Relaxed structures from a DFT study of interstitial F in AlP (F-43m)

They can include metastable forms, forms that only their symmetry keeps from distorting, and reference structures, such as a clean host or a free molecule. Many lattices were held, and may come from another functional.

A supercell with the defect (32 Al, 1 F and 32 P atoms, charge -1), relaxed in r2SCAN:
65
Lattice="0 10.945 0 -10.945 0 0 0 0 10.945" pbc="T T T"
Al -5.446 0.001 0.004
Al -2.761 2.748 0.007
Al -5.506 5.443 0.014
Al -0.017 5.537 0.018
Al -8.207 8.209 -0.001
Al -2.743 8.212 0.007
P -6.908 4.032 1.301
P -4.105 1.372 1.387
P -1.366 4.113 1.367
P -4.117 6.827 1.366
P -9.571 6.859 1.391
P -6.838 9.585 1.37
P -1.361 9.577 1.362
P -9.594 1.356 1.456
Al -5.497 2.756 2.71
Al -8.192 5.443 2.7
Al -2.74 5.473 2.741
Al -5.473 8.205 2.733
Al -0.007 8.212 2.744
Al -2.731 10.941 2.731
Al -8.202 0.001 2.761
Al -0.007 2.748 2.761
P -6.821 1.372 4.103
P -1.386 1.372 4.106
P -9.576 4.125 4.104
P -4.104 4.096 4.104
P -6.842 6.827 4.091
P -1.365 6.827 4.118
P -9.576 9.566 4.104
P -4.104 9.572 4.104
Al -0.004 0.001 5.446
Al -8.199 2.748 5.445
Al -2.709 2.756 5.497
Al -0.014 5.443 5.507
Al -5.465 5.473 5.466
Al -8.199 8.212 5.463
Al -2.733 8.205 5.474
Al -5.475 10.94 5.476
P -9.559 1.356 6.753
P -4.103 1.372 6.822
P -6.841 4.113 6.842
P -4.09 6.827 6.843
P -9.582 6.86 6.818
P -6.846 9.577 6.847
P -1.369 9.585 6.839
P -1.3 4.032 6.908
Al -8.227 0.043 8.227
Al -2.76 0.001 8.202
Al -5.445 2.748 8.2
Al -2.7 5.443 8.193
Al -8.189 5.537 8.189
Al -10.944 8.209 8.208
Al -5.462 8.212 8.199
Al -10.777 2.617 8.374
P -6.753 1.356 9.559
P -1.455 1.356 9.595
F -9.576 1.56 9.577
P -4.104 4.125 9.577
P -9.576 4.287 9.577
P -6.817 6.86 9.582
P -1.39 6.859 9.572
P -9.576 9.548 9.577
P -4.104 9.566 9.577
Al -8.374 2.617 10.778
Al -10.924 0.043 10.925

A supercell with the defect (108 Al, 1 F and 108 P atoms, charge -1), relaxed in r2SCAN:
217
Lattice="0 16.4175 0 -16.4175 0 0 0 0 16.4175" pbc="T T T"
Al -5.473 0.001 0.002
Al -8.21 2.738 -0.001
Al -2.763 2.745 0.009
Al -10.981 5.438 0.014
Al -5.475 5.478 -0.001
Al -0.018 5.535 0.018
Al -13.68 8.213 0.001
Al -8.217 8.202 0.002
Al -2.747 8.221 -0.001
Al -10.942 10.947 0
Al -5.477 10.945 0.003
Al -0.001 10.949 0.001
Al -13.681 13.675 -0.001
Al -8.203 13.677 0
Al -2.73 13.689 0.008
Al -10.916 16.413 0.004
P -12.384 4.032 1.297
P -9.569 1.372 1.378
P -4.116 1.368 1.383
P -6.841 4.107 1.369
P -1.367 4.11 1.367
P -9.591 6.827 1.362
P -4.107 6.845 1.37
P -15.045 6.864 1.391
P -12.31 9.581 1.371
P -6.846 9.573 1.369
P -1.371 9.581 1.371
P -15.05 12.311 1.375
P -9.576 12.314 1.371
P -4.106 12.313 1.369
P -6.841 15.049 1.371
P -12.313 15.055 1.368
P -1.353 15.06 1.354
P -15.065 1.355 1.461
Al -8.207 0.004 2.74
Al -5.478 2.738 2.742
Al -10.98 2.752 2.701
Al -13.667 5.439 2.7
Al -8.218 5.471 2.734
Al -2.734 5.473 2.734
Al -10.948 8.2 2.733
Al -5.475 8.208 2.738
Al 0.001 8.221 2.747
Al -13.681 10.947 2.739
Al -8.211 10.943 2.737
Al -2.738 10.948 2.738
Al -10.948 13.687 2.733
Al -5.471 13.682 2.737
Al -0.008 13.689 2.73
Al -2.727 16.41 2.728
Al -0.009 2.745 2.763
Al -13.677 16.412 2.765
P -12.302 1.372 4.112
P -6.842 1.369 4.111
P -1.383 1.368 4.116
P -15.048 4.117 4.112
P -9.589 4.098 4.092
P -4.106 4.108 4.106
P -12.319 6.827 4.09
P -6.845 6.838 4.104
P -1.37 6.845 4.107
P -15.048 9.584 4.113
P -9.579 9.572 4.102
P -4.106 9.576 4.106
P -12.31 12.314 4.105
P -6.841 12.311 4.105
P -1.369 12.313 4.106
P -15.052 15.037 4.117
P -9.575 15.049 4.105
P -4.104 15.05 4.104
Al -10.94 0.004 5.474
Al -5.472 0 5.472
Al -0.001 0.001 5.473
Al -13.682 2.738 5.47
Al -8.214 2.741 5.466
Al -2.742 2.738 5.479
Al -10.947 5.471 5.463
Al -5.473 5.474 5.474
Al 0.002 5.478 5.475
Al -13.679 8.201 5.463
Al -8.21 8.207 5.471
Al -2.738 8.208 5.476
Al -10.944 10.943 5.47
Al -5.473 10.944 5.473
Al -0.002 10.945 5.477
Al -13.681 13.677 5.477
Al -8.209 13.68 5.471
Al -2.737 13.682 5.472
P -15.049 1.369 6.841
P -9.57 1.369 6.839
P -4.111 1.369 6.842
P -12.312 4.107 6.84
P -6.84 4.104 6.841
P -1.369 4.107 6.841
P -15.049 6.847 6.841
P -9.577 6.838 6.837
P -4.104 6.838 6.845
P -12.311 9.572 6.835
P -6.84 9.575 6.84
P -1.369 9.573 6.846
P -15.049 12.308 6.841
P -9.576 12.311 6.84
P -4.104 12.311 6.841
P -12.31 15.049 6.839
P -6.84 15.047 6.84
P -1.371 15.049 6.842
Al -13.679 0.001 8.208
Al -8.208 0 8.208
Al -2.74 0.004 8.207
Al -10.938 2.738 8.203
Al -5.466 2.741 8.215
Al 0.001 2.738 8.211
Al -13.682 5.478 8.206
Al -8.207 5.474 8.207
Al -2.734 5.471 8.218
Al -10.943 8.207 8.205
Al -5.471 8.207 8.21
Al -0.002 8.202 8.218
Al -13.678 10.944 8.204
Al -8.208 10.944 8.208
Al -2.736 10.943 8.211
Al -10.943 13.681 8.209
Al -5.471 13.68 8.209
Al 0.001 13.677 8.204
P -12.298 1.368 9.565
P -6.839 1.369 9.57
P -1.378 1.372 9.569
P -15.05 4.116 9.57
P -9.575 4.108 9.575
P -4.092 4.098 9.59
P -12.311 6.844 9.575
P -6.836 6.838 9.577
P -1.362 6.827 9.591
P -15.051 9.584 9.568
P -9.574 9.575 9.575
P -4.102 9.572 9.579
P -12.312 12.312 9.574
P -6.839 12.311 9.576
P -1.371 12.314 9.576
P -15.046 15.037 9.564
P -9.576 15.049 9.576
P -4.105 15.049 9.576
Al -5.474 0.004 10.94
Al -13.672 2.744 10.918
Al -8.202 2.738 10.939
Al -10.947 5.472 10.947
Al -5.463 5.471 10.947
Al -13.682 8.221 10.934
Al -8.205 8.207 10.943
Al -2.733 8.2 10.948
Al -10.942 10.947 10.943
Al -5.47 10.943 10.944
Al 0 10.947 10.942
Al -13.673 13.688 10.95
Al -8.209 13.681 10.944
Al -2.732 13.687 10.948
Al -0.003 16.413 10.916
Al -2.701 2.752 10.98
Al -0.014 5.438 10.981
Al -10.952 16.41 10.952
P -15.033 1.355 12.222
P -9.565 1.368 12.298
P -4.112 1.372 12.302
P -12.315 4.11 12.315
P -6.84 4.107 12.312
P -9.574 6.844 12.311
P -4.09 6.827 12.32
P -15.053 6.864 12.291
P -12.31 9.58 12.31
P -6.835 9.572 12.312
P -1.371 9.581 12.31
P -15.049 12.311 12.306
P -9.574 12.312 12.312
P -4.105 12.314 12.31
P -6.839 15.049 12.31
P -12.325 15.058 12.325
P -1.367 15.055 12.313
P -1.297 4.033 12.385
Al -13.708 0.048 13.708
Al -8.208 0.001 13.679
Al -10.918 2.744 13.672
Al -5.47 2.738 13.682
Al -2.7 5.439 13.667
Al -13.663 5.534 13.663
Al -8.206 5.478 13.682
Al -10.934 8.221 13.682
Al -5.463 8.201 13.679
Al 0 8.213 13.68
Al -13.68 10.949 13.68
Al -8.204 10.944 13.679
Al -2.738 10.947 13.681
Al -10.95 13.688 13.673
Al -5.477 13.677 13.681
Al 0.001 13.675 13.681
Al -2.765 16.412 13.677
Al -16.253 2.615 13.846
P -12.222 1.355 15.034
P -6.84 1.369 15.049
P -4.112 4.117 15.048
P -15.049 4.283 15.05
P -6.841 6.847 15.049
P -1.391 6.864 15.045
P -15.049 9.581 15.049
P -4.113 9.584 15.048
P -12.306 12.311 15.049
P -6.84 12.308 15.049
P -1.375 12.311 15.05
P -15.049 15.013 15.049
P -9.564 15.037 15.047
P -1.461 1.355 15.065
F -15.051 1.548 15.051
P -9.57 4.116 15.051
P -12.29 6.864 15.053
P -9.568 9.584 15.051
P -4.117 15.037 15.052
Al -13.846 2.615 16.253
Al -16.387 0.052 16.387

A supercell with the defect (32 Al, 1 F and 32 P atoms, charge -1), relaxed in HSE06 with r2SCAN's correction to the forces for the k-mesh:
65
Lattice="0 10.9393 0 -10.9393 0 0 0 0 10.9393" pbc="T T T"
Al -5.443 0 0.005
Al -2.76 2.746 0.007
Al -5.502 5.442 0.015
Al -0.016 5.531 0.017
Al -8.203 8.203 -0.001
Al -2.739 8.21 0.008
P -6.903 4.032 1.301
P -4.103 1.371 1.387
P -1.366 4.11 1.367
P -4.113 6.825 1.365
P -9.566 6.854 1.39
P -6.835 9.579 1.369
P -1.356 9.577 1.357
P -9.586 1.358 1.456
Al -5.493 2.755 2.709
Al -8.187 5.442 2.7
Al -2.738 5.47 2.739
Al -5.47 8.201 2.732
Al -0.007 8.21 2.74
Al -2.728 10.934 2.728
Al -8.197 0 2.76
Al -0.007 2.746 2.761
P -6.817 1.372 4.101
P -1.386 1.371 4.104
P -9.571 4.124 4.102
P -4.102 4.094 4.102
P -6.839 6.825 4.09
P -1.364 6.825 4.114
P -9.571 9.561 4.102
P -4.101 9.568 4.102
Al -0.004 0 5.444
Al -8.195 2.746 5.442
Al -2.708 2.755 5.494
Al -0.014 5.442 5.502
Al -5.463 5.47 5.463
Al -8.194 8.209 5.462
Al -2.731 8.201 5.47
Al -5.473 10.934 5.474
P -9.556 1.357 6.75
P -4.101 1.372 6.818
P -6.837 4.11 6.838
P -4.089 6.825 6.839
P -9.576 6.854 6.815
P -6.846 9.576 6.847
P -1.369 9.579 6.836
P -1.301 4.032 6.903
Al -8.228 0.048 8.229
Al -2.759 0 8.197
Al -5.442 2.746 8.196
Al -2.699 5.442 8.188
Al -8.185 5.532 8.185
Al -10.938 8.203 8.203
Al -5.462 8.209 8.194
Al -10.779 2.619 8.363
P -6.75 1.357 9.557
P -1.455 1.357 9.587
F -9.573 1.543 9.574
P -4.102 4.124 9.572
P -9.571 4.275 9.572
P -6.814 6.854 9.577
P -1.389 6.854 9.567
P -9.571 9.539 9.572
P -4.102 9.561 9.572
Al -8.362 2.619 10.78
Al -10.911 0.05 10.912

A supercell with the defect (32 Al, 1 F and 32 P atoms, charge -1), relaxed in PBEsol with r2SCAN's correction to the forces for the k-mesh:
65
Lattice="0 10.9427 0 -10.9427 0 0 0 0 10.9427" pbc="T T T"
Al -2.79 2.754 0.02
Al -5.478 5.472 0.015
Al -0.011 5.503 0.013
Al -8.202 8.18 0.011
Al -2.705 8.242 0.019
Al -5.461 10.941 0.006
P -6.859 4.078 1.345
P -1.29 9.646 1.298
P -4.117 1.363 1.395
P -1.372 4.102 1.372
P -9.577 6.84 1.393
P -4.092 6.85 1.366
P -6.844 9.574 1.375
P -9.567 1.379 1.474
Al -5.479 2.749 2.738
Al -8.194 5.46 2.727
Al -2.734 5.478 2.742
Al -5.464 8.208 2.737
Al -0.017 8.235 2.712
Al -2.703 10.927 2.704
Al -0.011 2.747 2.773
Al -8.2 10.935 2.772
P -6.823 1.369 4.11
P -1.391 1.367 4.11
P -9.576 4.125 4.111
P -4.093 4.101 4.115
P -6.835 6.837 4.104
P -1.358 6.841 4.105
P -9.578 9.554 4.11
P -4.089 9.578 4.094
Al -0.009 10.936 5.449
Al -8.202 2.744 5.451
Al -2.709 2.754 5.505
Al -5.465 5.471 5.474
Al -0.018 5.45 5.497
Al -8.195 8.213 5.48
Al -2.733 8.204 5.468
Al -5.473 10.932 5.471
P -9.566 1.355 6.76
P -4.116 1.373 6.82
P -6.843 4.106 6.843
P -9.578 6.839 6.822
P -4.091 6.829 6.844
P -1.373 9.575 6.845
P -1.299 4.039 6.907
P -6.848 9.589 6.858
Al -8.256 0.034 8.245
Al -5.46 2.739 8.208
Al -2.706 5.442 8.193
Al -8.201 5.503 8.202
Al -5.473 8.205 8.199
Al -0.009 8.179 8.202
Al -2.79 10.927 8.193
Al -10.832 2.598 8.354
F -9.704 1.377 9.603
P -6.792 1.365 9.577
P -1.523 1.368 9.578
P -4.116 4.127 9.575
P -9.569 4.2 9.589
P -6.823 6.84 9.579
P -1.39 6.84 9.579
P -9.565 9.486 9.567
P -4.117 9.552 9.584
Al -10.819 0.155 10.798
Al -8.278 2.685 10.896
